Formula; Space group; System; observed; Method; Result
TaW2BC; Pmc21; -; -; MACE-MPA-0 (machine-learned potential); "shear modulus (Hill average) 78.01 GPa; Young's modulus (Hill average) 217.7 GPa; Poisson's ratio (Hill average) 0.395; longitudinal speed of sound in a polycrystal 5.254 km/s; transverse speed of sound in a polycrystal 2.186 km/s; elastic Debye temperature 325.0 K"
Zr3GaC; Pm-3m; -; -; PET-OMat-S (machine-learned potential); "shear modulus (Hill average) 65.22 GPa; Young's modulus (Hill average) 168.8 GPa; elastic constant C11 235.6 GPa; elastic constant C12 87.09 GPa; elastic constant C44 59.83 GPa; Poisson's ratio (Hill average) 0.294"
Nb3Ru6AlAg2; Immm; -; -; PBEsol; "shear modulus (Hill average) 72.08 GPa; Young's modulus (Hill average) 196.5 GPa; Poisson's ratio (Hill average) 0.363; longitudinal speed of sound in a polycrystal 5.644 km/s; transverse speed of sound in a polycrystal 2.615 km/s; elastic Debye temperature 357.1 K"
Fe6Sc2N; P4/mmm; -; -; PET-OMat-S (machine-learned potential); "shear modulus (Hill average) 53.23 GPa; Young's modulus (Hill average) 139.9 GPa; elastic constant C11 204.8 GPa; elastic constant C12 70.64 GPa; elastic constant C13 99.60 GPa; elastic constant C33 180.0 GPa"
CsY2TlTe4; P-6m2; -; -; PET-MAD-S 1.6 (machine-learned potential); "shear modulus (Hill average) 17.22 GPa; Young's modulus (Hill average) 43.26 GPa; elastic constant C11 51.65 GPa; elastic constant C12 16.70 GPa; elastic constant C13 18.90 GPa; elastic constant C33 54.21 GPa"
Mg5Se4Te; R3m; -; -; PET-MAD-S 1.6 (machine-learned potential); "shear modulus (Hill average) 16.61 GPa; Young's modulus (Hill average) 44.32 GPa; elastic constant C11 71.50 GPa; elastic constant C12 32.84 GPa; elastic constant C13 29.08 GPa; elastic constant C33 76.00 GPa"
Cd4HgSTe4; R3m; -; -; Stillinger-Weber (force field); "shear modulus (Hill average) 21.05 GPa; Young's modulus (Hill average) 54.76 GPa; elastic constant C11 76.08 GPa; elastic constant C12 31.88 GPa; elastic constant C13 29.19 GPa; elastic constant C33 79.77 GPa"
CaY2O4; Fd-3m; -; -; r2SCAN; "shear modulus (Hill average) 49.20 GPa; Young's modulus (Hill average) 129.9 GPa; elastic constant C11 166.6 GPa; elastic constant C12 97.89 GPa; elastic constant C44 62.58 GPa"
Hf2MnTe4; C2/m; -; -; SevenNet-l3i5 (machine-learned potential); "shear modulus (Hill average) 22.66 GPa; Young's modulus (Hill average) 57.79 GPa; Poisson's ratio (Hill average) 0.275; longitudinal speed of sound in a polycrystal 2.989 km/s; transverse speed of sound in a polycrystal 1.664 km/s; elastic Debye temperature 184.5 K"
WCo2Zn; P4/mmm; -; -; PET-OMat-S (machine-learned potential); "shear modulus (Hill average) 95.80 GPa; Young's modulus (Hill average) 248.1 GPa; elastic constant C11 339.4 GPa; elastic constant C12 131.9 GPa; elastic constant C13 157.5 GPa; elastic constant C33 252.3 GPa"
NaIn3; Pm-3m; -; -; SevenNet-l3i5 (machine-learned potential); "shear modulus (Hill average) 3.31 GPa; Young's modulus (Hill average) 9.49 GPa; elastic constant C11 28.46 GPa; elastic constant C12 21.73 GPa; elastic constant C44 3.27 GPa; Poisson's ratio (Hill average) 0.434"
KLiTlAs; R3m; keeping the KLiTlSb lattice; -; PET-OMAD-S (machine-learned potential); "shear modulus (Hill average) 7.30 GPa; Young's modulus (Hill average) 17.91 GPa; elastic constant C11 24.90 GPa; elastic constant C12 9.00 GPa; elastic constant C13 3.27 GPa; elastic constant C33 19.39 GPa"
ordered Hf0.5Zr0.5SSe; Cm; -; -; r²SCAN+rVV10; "shear modulus (Hill average) 25.07 GPa; Young's modulus (Hill average) 61.12 GPa; Poisson's ratio (Hill average) 0.219"
CdSe; P63/mmc; initial structure: C2/m; CdSe (P63mc): shear modulus = 15.29 GPa (polycrystal, 295 K, from pulse-echo speeds of sound), Young's modulus = 50 GPa; r²SCAN+D3(BJ); "shear modulus (Hill average) 14.63 GPa; Young's modulus (Hill average) 40.43 GPa; elastic constant C11 84.95 GPa; elastic constant C12 67.33 GPa; elastic constant C13 36.19 GPa"
In3B2N5; C2/m; -; -; PET-OMAD-S (machine-learned potential); "shear modulus (Hill average) 51.97 GPa; Young's modulus (Hill average) 138.3 GPa; Poisson's ratio (Hill average) 0.331; longitudinal speed of sound in a polycrystal 5.782 km/s; transverse speed of sound in a polycrystal 2.908 km/s; elastic Debye temperature 426.6 K"
CdSiO3; R-3; -; -; WC; "shear modulus (Hill average) 71.67 GPa; Young's modulus (Hill average) 190.4 GPa; elastic constant C11 364.3 GPa; elastic constant C12 147.8 GPa; elastic constant C13 100.7 GPa"
Nb4Mn3Fe; Pmmm; -; -; PET-OMat-S (machine-learned potential); "shear modulus (Hill average) 78.39 GPa; Young's modulus (Hill average) 207.2 GPa; Poisson's ratio (Hill average) 0.322; longitudinal speed of sound in a polycrystal 5.927 km/s; transverse speed of sound in a polycrystal 3.040 km/s; elastic Debye temperature 415.8 K"
Sc4PdAu2Ga; R-3m; -; -; MACE-MPA-0 (machine-learned potential); "shear modulus (Hill average) 34.99 GPa; Young's modulus (Hill average) 91.74 GPa; elastic constant C11 136.1 GPa; elastic constant C12 57.77 GPa; elastic constant C13 49.32 GPa; elastic constant C33 142.8 GPa"
W2Ru3IrCo2; Pmm2; -; -; SevenNet-0 (machine-learned potential); "shear modulus (Hill average) 55.09 GPa; Young's modulus (Hill average) 154.8 GPa; Poisson's ratio (Hill average) 0.405; longitudinal speed of sound in a polycrystal 4.838 km/s; transverse speed of sound in a polycrystal 1.932 km/s; elastic Debye temperature 271.7 K"
Mn3CuPtNi7; Pmmm; -; -; PET-OMat-S (machine-learned potential); "shear modulus (Hill average) 85.81 GPa; Young's modulus (Hill average) 219.8 GPa; Poisson's ratio (Hill average) 0.281; longitudinal speed of sound in a polycrystal 5.372 km/s; transverse speed of sound in a polycrystal 2.965 km/s; elastic Debye temperature 431.7 K"
Nb2Ir2GaBi; I-42d; -; -; r2SCAN; "shear modulus (Hill average) 68.47 GPa; Young's modulus (Hill average) 181.9 GPa; elastic constant C11 257.3 GPa; elastic constant C12 138.4 GPa; elastic constant C13 135.6 GPa"
Ag2CdSnSTe3; Cm; Cm order with 50% unlike pairs; -; PBEsol; "shear modulus (Hill average) 13.65 GPa; Young's modulus (Hill average) 37.34 GPa; highest zone-centre vibration of the computed cell 313.6 cm⁻¹; energy relative to the Cm order with 67% unlike pairs 0.983 meV/atom; Poisson's ratio (Hill average) 0.368; longitudinal speed of sound in a polycrystal 3.325 km/s"
SnGe3Pb6; I-4m2; -; -; PET-OMAD-S (machine-learned potential); "shear modulus (Hill average) 12.90 GPa; Young's modulus (Hill average) 34.58 GPa; elastic constant C11 55.09 GPa; elastic constant C12 22.57 GPa; elastic constant C13 30.34 GPa; elastic constant C33 47.96 GPa"
Sn3MgS4; Pm-3m; -; -; PET-OMat-S (machine-learned potential); "shear modulus (Hill average) 28.69 GPa; Young's modulus (Hill average) 74.28 GPa; elastic constant C11 136.0 GPa; elastic constant C12 22.32 GPa; elastic constant C44 17.47 GPa; Poisson's ratio (Hill average) 0.294"